First-principles data

compound, space group, case, theory, remark, result, experiment
GeSe, -, two-dimensional crystal, revTPSS, -, calculated bandgap 0.97 eV, -
Cu3BrI2, Cm, Cm ordered phase, GFN1-xTB (tight binding), -, calculated bandgap 2.42 eV, -
Ge, -, -, HSEsol, -, calculated Eg (direct) 0.718 eV, -
Ge2SeTe, Cm, -2% equibiaxial strain in (010), r²SCAN, -, largest Se–ligand distance in the first coordination shell 3.173 Å; strain perpendicular to the (010) plane 0.940 %, -
CdTiO3, R3c, -, r²SCAN, -, calculated Eg (direct) 3.076 eV, "CdTiO3 (Pnma): band gap 2.8 eV (powder, diffuse reflectance)"
arsenopyrite-type RuSbS, -, "+1.5% strain along [010], no Poisson relaxation", GLLB-SC, -, effective mass of electrons 1.69 m_e, -
Ag3AuCu2Sn2, Amm2, at a pressure of 20 GPa, PBEsol, -, volume per atom 14.9 A^3/atom, -
VSn2S3Se3, P3m1, -3% equibiaxial strain in (0001), PBE+D3(BJ), -, electronic density of states near the Fermi level (within about 0.2 eV) 0.198 states/eV per atom; spin polarization near EF 50.70 %; maximum spin magnetic moment on a single atom 1.128 μB; E(ε) − E(0) 18.46 meV/atom; ⟨σ∥⟩ (tension positive) -4.659 GPa, -
GaAlN2, P3m1, P3m1 order with 50% unlike pairs, vdW-DF-cx, -, calculated bandgap 2.63 eV, -
TiSi4C5, R3m, at a pressure of 6 GPa, r²SCAN, -, hole conductivity effective mass (directional harmonic mean) 0.704 m_e, -
HfZr2TiO8, P-4m2, at a pressure of 16 GPa, MACE-MPA-0 (machine-learned potential), -, volume per atom 10.4 A^3/atom, -
CaCuOS, Pmmm, -, PBE, doubtful, electronic density of states near the Fermi level (within about 0.2 eV) 0.253 states/eV per atom, -
VAl, P-6m2, "+4.5% biaxial strain in the (0001) plane, other dimensions held", PBEsol, -, softest optical mode frequency at q = 0 (negative if unstable) 191.7 cm⁻¹, -
Ru2PtNi, P2/m, at a pressure of 12 GPa, optB88-vdW, -, electronic density of states near the Fermi level (within about 0.2 eV) 1.486 states/eV per atom; mean Fermi speed 3.145 10⁵ m/s, -
HgZnSe2, R3m, -, Stillinger-Weber (force field), -, volume per atom 25.3 A^3/atom, -
CuInTe2, I-42d, +0.75% equibiaxial strain in (100), LDA, -, calculated bandgap 0.00 eV, "unstrained CuInTe2 (chalcopyrite, I-42d): band gap 0.95 eV (298 K)"
BiVTe4, P-6m2, using the BiTaTe4 cell parameters, PBE+D3(BJ), -, mean NN distance 2.933 Å; average nearest-neighbor distance at the 6-coordinate V site 2.723 Å, -
L12-ordered Fe3Pt, -, -1.2% equibiaxial strain in (001), PBEsol, -, net spin moment 2.04 μ_B/atom, unstrained Fe0.75Pt0.25 (Pm-3m): saturation moment per atom 2.15 μB
Sc2YN3, C2/m, -, r²SCAN, -, calculated Eg (direct) 0.936 eV, -
Li2MnSnS4, I-42m, -, MACE-MPA-0 (machine-learned potential), without LO-TO splitting, top zone-centre optical mode 372 cm⁻¹, -
Cd2SSe, Cm, -, PBEsol, -, effective mass of electrons 0.08 m_e, -
RbPbI2Br, Pmmm, at a pressure of 4 GPa, PBE+D3(BJ), -, volume per atom 36.5 A^3/atom, -
Hf2ZrSe3Te3, P3m1, -, PBEsol, doubtful: it includes the strain energy of another functional's geometry, ΔEf -1.06 eV per atom, -
SrZn2Ge2, I4/mmm, -, PBEsol, -, ΔEf -0.39 eV per atom, -
YLuAl2O6, P-3m1, -, RPBE, doubtful: it includes the strain energy of another functional's geometry, ΔEf -3.09 eV per atom, -
Ca2VN3, C2/c, +1.5% equibiaxial strain in (001), PBEsol, -, a 5.625 Å; cell length b 10.48 Å; length of lattice vector c 11.40 Å; density 3.426 g/cm^3; mean NN distance 1.992 Å; shortest bond length from V to its first coordination sphere 1.741 Å, "Ca2VN3 (C2/c): a = 5.595, b = 10.41, c = 11.622 Å (powder, 293 K, diffraction, on the paper's own axes)"
AlSb, -, "+1.6% (001) biaxial strain, out-of-plane dimension fixed", PBEsol, -, mean NN distance 2.696 Å; shortest bond length from Al to its first coordination sphere 2.696 Å; largest Al–ligand distance in the first coordination shell 2.696 Å, -
2H delafossite CuAlO2, -, -, optB88-vdW, -, volume per atom 10.2 A^3/atom, volume 9.99 Å³/atom (diffraction)
GaAlBN3, Cmcm, -, rev-vdW-DF2, -, a 2.906 Å; cell length b 15.94 Å; length of lattice vector c 5.218 Å; density 4.110 g/cm^3; mean NN distance 1.659 Å, -
GdPd4B4, P4_2/nmc, -, PBE+U, -, a 5.407 Å; length of lattice vector c 7.682 Å, -
H2CdSnO4, Pm, using the H2CdGeO4 cell parameters, PBE, -, calculated bandgap 1.67 eV, -
NbSiBi, P4/nmm, -, PET-OMat-S (machine-learned potential), -, volume per atom 19.9 A^3/atom, -